Simulation summary

## Ga2RuOS2 (space group P2_1/c, no. 14)
r²SCAN+rVV10 results
V/N: 17 Å³/atom

## HgCl (space group I4/mmm, no. 139)
r2SCAN results
V/N: 28 Å³/atom
observed: volume = 27.35 Å³/atom (diffraction)